Computed values

Formula; Space group; System; Theory; Remark; Result; measured
tetragonal CaMoO4 (001) surface; I41/a, #88; 11.1 Å thick; DFT-LDA; -; electron affinity 4.34 eV; -
cubic Li2IrGa; F-43m, #216; Zn_Ga, substituted fraction x = 1/8; PET-OMAD-S (machine-learned potential); -; substitution energy 0.88 eV; -
InSb; Pmmn; (010) surface, 11.7 Å film; DFT-LDA; -; density of states within about 0.2 eV of the Fermi level 0.437 states/eV per atom; -
rhombohedral ScAlO3; R32, #155; Zn_Al, substituted fraction x = 1/8; DFT (PBEsol); -; "net spin moment of the cell 0.998 μB; largest spin moment on one atom 0.098 μB"; -
trigonal LaYO3 (11-20) surface; P3m1, #156; 7.6 Å thick; DFT (PBEsol); -; ionization energy 4.22 eV; -
rhombohedral NbMoAl10; R-3, #148; -; SCAN; -; density of states within about 0.4 eV of the Fermi level 0.210 states/eV per atom; -
CO2; -; slab cut parallel to the (0001) plane, ~8 Å thick; DFT (PBEsol); -; theoretical smallest direct gap 5.508 eV; -
CdSe; -; slab cut parallel to the (10-10) plane, ~11 Å thick; DFT (PBE); -; ionization energy 5.68 eV; -
MgO; Fm-3m; Sb substituting for Mg, 1 in 16; DFT (PBE); -; "net spin moment of the cell 0.969 μB; largest spin moment on one atom 0.113 μB"; -
Ba2ZrTiO6; Fm-3m; -; DFT (PBEsol); -; "theoretical widest gap near the Fermi level 2.365 eV; theoretical gap between filled and empty levels 2.365 eV"; Ba2ZrTiO6 (alloy, Pm-3m): band gap = 3.3 eV (diffuse reflectance)
monoclinic LuNbO4 (001) surface; P21, #4; 10.7 Å thick; DFT (PBE); -; "mean distance to the nearest neighbour 2.008 Å; distance between the film's outermost nuclei 9.597 Å; shortest distance between two atoms 1.903 Å"; -
gamma-CuTi-type TiAg (110) surface; -; 6.1 Å thick; PET-OMat-S (machine-learned potential); -; surface energy 1.49 J/m2; -
trigonal ordered GaTe0.25Se0.5S0.25; P3m1, #156; Ga_S⁰, 32-site supercell, all Δμ = 0 relative to the elemental phases; DFT-LDA; doubtful: it includes the strain energy of another functional's geometry; formation energy 2.85 eV; -
hexagonal GeO2 (0001) surface; -; 9.5 Å thick; HSE06 hybrid DFT; -; ionization energy 9.54 eV; -
Bi4Sb2Te9; C2/m; -; HSE06@PBE; -; theoretical smallest direct gap 0.391 eV; -
triclinic Hf2Ti4C3N3; P1, #1; H_i⁰, 24-site supercell, all Δμ = 0 relative to the elemental phases; r2SCAN meta-GGA; -; formation energy 1.47 eV; -